r2SCAN+rVV10 predicts that RbPbCl3 in Pnma has a computed band gap of 3.57 eV. r2SCAN meta-GGA predicts that Ta$_{5}$GaSn$_{2}$ in I4/mcm, no. 140 (remark: −0.89 eV on another face) has a r²SCAN ΔE$_{ads}$(H) of -1.39 eV. HSE06 hybrid DFT predicts that AgCdGaTe$_{3}$ in Cc, no. 9 has a computed band gap of 1.10 eV. r2SCAN+rVV10 gives PbY$_{5}$Te$_{4}$ in I4/m, no. 87 an enthalpy of formation of -1.44 eV per atom. r2SCAN meta-GGA gives Ba$_{3}$Sr$_{2}$Ta$_{4}$O$_{15}$ in P$\bar{3}$m1, no. 164 a calculated density of 7.72 g/cm³, an energy above the convex hull of competing phases of 24 meV per atom and an atomisation energy per atom of 6.80 eV per atom. r2SCAN, against HSE06's band edges gives a tungsten atom occupying a tantalum lattice site in Li$_{4}$Ta$_{3}$NbO$_{12}$ in R3, no. 146 a donor ionisation energy (E$_{C}$ − E$_{D}$) of 0.96 eV, an acceptor CTL w.r.t. VBM of 4.34 eV and a min(E$_{T}$ − E$_{V}$, E$_{C}$ − E$_{T}$) for the deepest defect level of 0.96 eV. r2SCAN meta-GGA gives La$_{2}$Sn$_{2}$O$_{7}$ in P$\bar{1}$, no. 2 a B$_{0}$ of 107 GPa. As measured, La2Sn2O7 (Fd-3m) has a bulk modulus of 190 GPa (polycrystal, ultrasonic resonance). r2SCAN+rVV10 predicts that TiSe$_{5}$ in Cmcm, no. 63 has an exfoliation energy per unit area of 17.7 meV/Å² and an exfoliation energy excluding the vdW contribution of 3.94 meV/Å². the study of a defect (r2SCAN, against HSE06's band edges) predicts that an oxygen interstitial in Ga$_{2}$SiSe in I$\bar{4}$2d, no. 122 has a defect formation enthalpy at mid-gap E$_{F}$ under the growth conditions most favourable to the defect of 1.89 eV and an interstitial formation energy at mid-gap (elemental reference) of -2.65 eV. r2SCAN meta-GGA gives Sc2GaTe in C2/m a modulus of rigidity of 30 GPa and an E of 77 GPa. r2SCAN+rVV10 gives CsCeCdTe$_{3}$ in Cmcm, no. 63 a computed minimum vertical gap between the valence and conduction bands of 1.07 eV. r2SCAN meta-GGA predicts that the (332) surface plane of Ta$_{4}$CoBe in I422, no. 97 (treated as non-magnetic) has an E$_{surf}$ of 2.83 J m-2. r2SCAN meta-GGA predicts that Li$_{2}$ZnGeO$_{4}$ in Pc, no. 7 has a mean atomic volume of 10.8 Å³ per atom. r2SCAN+U, scaled to measurement predicts that ZnSnF$_{6}$ in R$\bar{3}$, no. 148 has a r²SCAN+U emission energy E$_{em}$ of Mn²⁺ of 2.20 eV. r2SCAN meta-GGA gives the (20-1) surface of Cu8Mg4Ge4Te15Cl in Cm an E$_{surf}$ of 0.32 J m-2. learned potential, on a structure that it relaxed and DFT didn't predicts that the (001) surface plane of Sr$_{2}$IrO$_{5}$ in Pnma, no. 62 has a ΔE_O* (MLFF energy and relaxation, not DFT-relaxed) of 2.87 eV, a ΔE_Cl* (MLFF energy and relaxation, not DFT-relaxed) of 0.27 eV and an E$_{ads}$(O) − E$_{ads}$(Cl) from an MLIP (MLIP-relaxed structure, no DFT relaxation) of 2.60 eV. r2SCAN+rVV10 predicts that the (101) surface plane of D022 NbAl$_{3}$ has an E$_{surf}$ of 2.29 J m-2. HSE06 hybrid DFT gives β-HfMo$_{2}$O$_{8}$ in C2/c, no. 15 a net magnetization of 0.00 μB per atom. r2SCAN meta-GGA predicts that Tl$_{3}$BiTe in P2$_{1}$/m, no. 11 has a mean atomic volume of 35.6 Å³ per atom. r2SCAN meta-GGA predicts that a neutral vacancy on the niobium sublattice in NbPt$_{3}$ in I4/mmm, no. 139 (niobium-rich environment) has an E$_{form}$ of 3.35 eV. r2SCAN meta-GGA gives w-AlN a calculated density of 3.27 g/cm³ and an atomisation energy per atom of 5.82 eV per atom. In the lab, it shows a density of 3.255 g/cm³ and a cohesive energy of 5.835 eV per atom (wurtzite). r2SCAN meta-GGA predicts that Ag$_{2}$InGaTe$_{2}$Se$_{2}$ in C2, no. 5 has a B$_{0}$ of 47 GPa. r2SCAN meta-GGA predicts that KDy$_{3}$S$_{4}$ in P6$_{3}$/mmc, no. 194 has a crystal elongation from the Wulff construction of 1, a flatness of the crystal's equilibrium form of 1.5, a Wulff-shape surface energy Σγ_hkl A$_{hkl}$/ΣA_hkl of 0.75 J m-2, a formation energy ΔE$_{f}$ for a 5 nm crystallite of -2.083 eV per atom, an equilibrium morphology sphericity of 0.91 and a {0001} Wulff area fraction of 34 %. r2SCAN+rVV10 predicts that Heusler Co$_{2}$FeGe in Fm$\bar{3}$m, no. 225 has a B$_{0}$ of 218 GPa.